First-principles data

We ran PBEsol+D3 on orthorhombic Au2HgSiS2Se2 (No. 42) and found that its average volume per atom is 22.8 Å^3/atom.
We ran GGA-PBEsol on hexagonal La6InGa (No. 187) and found that its average volume per atom is 29.6 Å^3/atom.
When Ir2RhS8 (P-1) is calculated with r²SCAN, the average volume per atom is 16.7 Å^3/atom.
We ran GGA-PBEsol on rhombohedral In4AlN4Sb (No. 160) and found that its average volume per atom is 17.1 Å^3/atom.
We ran r²SCAN on trigonal Zr2Nb3CrN6 (No. 156) and found that its average volume per atom is 10.9 Å^3/atom.
In the lab, unstrained InBi (P4/nmm) shows a volume of 29.88 Å³/atom (diffraction). We ran r2SCAN-L on tetragonal InBi (No. 129) (uniaxially strained by -1% along [110]) and found that its average volume per atom is 31.7 Å^3/atom.
In the lab, BNH2 (P43212) at ambient pressure shows a volume of 10.14 Å³/atom (diffraction). When borazine (BNH2) (external pressure of 2 GPa) is calculated with PET-MAD-S 1.6+D3(BJ) (machine-learned potential), the average volume per atom is 8.2 Å^3/atom.
We ran mBEEF on tetragonal TeO2Br2 (No. 123) and found that its average volume per atom is 24.5 Å^3/atom.
When tetragonal IrAl8 (No. 139) ((110) plane strained biaxially by -2.25%) is calculated with HSE, the average volume per atom is 14.9 Å^3/atom.
We ran PET-MAD-S 1.6 (machine-learned potential) on trigonal InPbGaF6 (No. 149) and found that its average volume per atom is 18.5 Å^3/atom.
We ran HSE06+D3 on triclinic C4H10N4Se2 (No. 2) (external pressure of 4 GPa) and found that its average volume per atom is 8.8 Å^3/atom.
When tetragonal SrPbIn2Al2Te8 (No. 89) is calculated with r²SCAN, the average volume per atom is 35.2 Å^3/atom.
We ran PET-OMat-S (machine-learned potential) on L12 PtNi3 (No. 221) and found that its average volume per atom is 12.1 Å^3/atom.
We ran SOGGA on cubic Ni3AuO (No. 221) and found that its average volume per atom is 11.0 Å^3/atom.
We ran DFT-LDA on tetragonal PtNi4 (No. 139) (spin-polarized, FM) and found that its average volume per atom is 11.1 Å^3/atom.
Measurements on CeSF (P4/nmm) find a volume of 18.45 Å³/atom (diffraction). We ran GGA-PBEsol on tetragonal CeSF (No. 129) and found that its average volume per atom is 17.3 Å^3/atom.